trigonal ordered Mg$_{0.25}$Zn$_{0.75}$Te(11-20) surface [No. 156], 8.7 Å film; HSE06 hybrid DFT; theoretical band gap E$_{g}$ 3.03 eV; vs expt.: bulk Mg0.25Zn0.75Te (alloy, F-43m): band gap = 2.4 eV (UV-vis-NIR transmittance)
trigonal MgCd$_{2}$Zn$_{3}$S$_{6}$ [No. 157]; DFT (PBEsol); theoretical band gap E$_{g}$ 1.74 eV
monoclinic Y$_{4}$CoPd(001) surface [No. 15], 5.1 Å film; DFT (PBEsol); theoretical band gap E$_{g}$ 0.00 eV
trigonal BaInBi [No. 156]; r2SCAN meta-GGA; theoretical band gap E$_{g}$ 0.58 eV
monoclinic CdZn$_{3}$Se$_{2}$Te$_{2}$(010) surface [No. 8], 8.4 Å film; HSE06 hybrid DFT; theoretical band gap E$_{g}$ 2.65 eV
cubic CoCuAl$_{2}$(110) surface [No. 225], 6.1 Å film; DFT (PBEsol); theoretical band gap E$_{g}$ 0.00 eV
monoclinic BaV$_{2}$O$_{6}$ (barium metavanadate) [No. 14], (010) surface plane, 10.6 Å film; HSEsol; theoretical band gap E$_{g}$ 3.49 eV
trigonal TiNbMn$_{4}$ [No. 164]; HISS; theoretical band gap E$_{g}$ 0.00 eV
YbAu2 [I4/mmm], (110) surface, 7.8 Å film; HSE06 hybrid DFT; theoretical band gap E$_{g}$ 0.00 eV
rhombohedral Cd$_{2}$Zn$_{3}$S$_{2}$Te$_{3}$(11-20) surface [No. 160], 4.2 Å film; HISS; theoretical band gap E$_{g}$ 3.45 eV
tetragonal Ta$_{2}$NbGe$_{2}$(100) surface [No. 127], 6.8 Å film; WC; theoretical band gap E$_{g}$ 0.00 eV
monoclinic Pb$_{3}$SSe$_{2}$(010) surface [No. 11], 8.5 Å film; HSE06 hybrid DFT; theoretical band gap E$_{g}$ 1.81 eV
orthorhombic ordered In$_{0.5}$Al$_{0.5}$S(010) surface [No. 46], 18.0 Å film; HSE06 hybrid DFT; theoretical band gap E$_{g}$ 1.90 eV
YZrAs, thin film exposing the (100) face, about 8 Å thick (on the ordered crystal's own axes); HSE06 hybrid DFT; theoretical band gap E$_{g}$ 0.00 eV
In2TeS4 [C2/m]; r2SCAN+D4; theoretical band gap E$_{g}$ 1.18 eV
orthorhombic Al$_{2}$InSb$_{3}$ [No. 36]; HSE06 hybrid DFT; theoretical band gap E$_{g}$ 1.33 eV
Ta4CoSi [I422], (100) surface, 9.2 Å film; HISS+SOC; theoretical band gap E$_{g}$ 0.00 eV
PtPd4Ni4 [I4/mmm], (110) surface, 11.3 Å film; r2SCAN meta-GGA; theoretical band gap E$_{g}$ 0.00 eV
ferroelectric orthorhombic hafnium oxide(110) surface, 7.2 Å film; HSE06 hybrid DFT; theoretical band gap E$_{g}$ 5.22 eV; vs expt.: bulk HfO2 (phase not stated): band gap = 5.8 eV (approximate value)
tetragonal BaIr$_{8}$P$_{4}$(110) surface [No. 87], 7.3 Å film; HSEsol; theoretical band gap E$_{g}$ 0.00 eV
tetragonal Ti$_{2}$NiAl(100) surface [No. 139], 8.2 Å film; r2SCAN meta-GGA; theoretical band gap E$_{g}$ 0.00 eV
YMoN3 [Ama2], (100) surface, 5.6 Å film; r2SCAN+SOC; theoretical band gap E$_{g}$ 1.55 eV
orthorhombic MgCu$_{2}$SiS$_{2}$Se$_{2}$ [No. 42]; HSE06 hybrid DFT; theoretical band gap E$_{g}$ 2.40 eV
Ti3Ge [Cmcm]; DFT-LDA; theoretical band gap E$_{g}$ 0.00 eV
orthorhombic AgInSe$_{2}$ (silver indium selenide) [No. 33], (100) surface plane, 11.0 Å film; HISS; theoretical band gap E$_{g}$ 1.95 eV; vs expt.: bulk AgInSe2 (I-42d): band gap = 1.18 eV
tetragonal Co$_{2}$ZnAl$_{3}$(101) surface [No. 123], 10.9 Å film; r2SCAN meta-GGA; theoretical band gap E$_{g}$ 0.00 eV
Zr3CoAl3Sn2 [P-62m], (10-10) surface, 6.0 Å film; PBEsol+DMFT; theoretical band gap E$_{g}$ 0.00 eV
orthorhombic Ti$_{5}$WRu$_{6}$(001) surface [No. 71], 19.4 Å film; HSE06 hybrid DFT; theoretical band gap E$_{g}$ 0.00 eV
orthorhombic CaIrGa$_{4}$ [No. 51]; HSE06 hybrid DFT; theoretical band gap E$_{g}$ 0.00 eV
monoclinic PdCo$_{3}$SiGe$_{3}$(010) surface [No. 8], 7.1 Å film; HSE06 hybrid DFT; theoretical band gap E$_{g}$ 0.00 eV
cubic MgScRhPd [No. 216]; vdW-DF3-opt1; theoretical band gap E$_{g}$ 0.00 eV
rhombohedral Ag$_{3}$Al$_{4}$(11-20) surface [No. 166], 4.4 Å film; r2SCAN meta-GGA; theoretical band gap E$_{g}$ 0.00 eV